DFT results

Crystal	Symmetry	Case	Functional	Remark	Volume per atom [Å3/atom]	expt.
CsNbO3	Pm-3m	-	GGA-PBEsol	-	13.7	CsNbO3 (P21/c): volume = 18.67 Å³/atom (diffraction)
HfZr2SiN4	Pmm2, No. 25	-	r²SCAN	-	11.0	-
cotunnite (PbCl2)	Pnma	+1.5% biaxial strain in the (001) plane	PET-OMat-S (machine-learned potential)	-	28.6	unstrained PbCl2 (Pnma): volume = 25.91 Å³/atom (diffraction)
K2SrV2O7	I4/mmm, No. 139	-	PBE+U	-	13.3	-
Ba2HfPbO6	P4/mmm	+0.75% biaxial strain in the (001) plane	GGA-PBEsol	-	15.1	-
Cs4ZnCl6	Im-3m, No. 229	-	GGA-PBEsol	-	40.1	-
HZO	R-3m, No. 166	at a pressure of 6 GPa	r²SCAN	-	10.6	-
HgTe	F-43m	at 1 GPa	GGA-PBE	-	35.7	HgTe (F-43m) at ambient pressure: volume = 33.50 Å³/atom (diffraction)
Co2Pd2SiGe	P3m1, No. 156	uniaxial strain ∥ [0001]: -1.5%	PET-OMat-S (machine-learned potential)	doubtful: it relaxed to a cell whose proportions differ from the given one's by over 8%	13.5	-
indium(I) chloride	Cmcm, No. 63	-	r²SCAN	-	29.4	InCl (P213): volume = 29.56 Å³/atom (diffraction)
CaHfCd6	P4/mmm, No. 123	uniaxial strain ∥ [100]: +0.8%	GGA-PBEsol	-	21.8	-
Cs2RbI3	I4/mmm, No. 139	uniaxial strain ∥ [001]: +3%	MACE-MPA-0+D3(BJ) (machine-learned potential)	-	54.6	-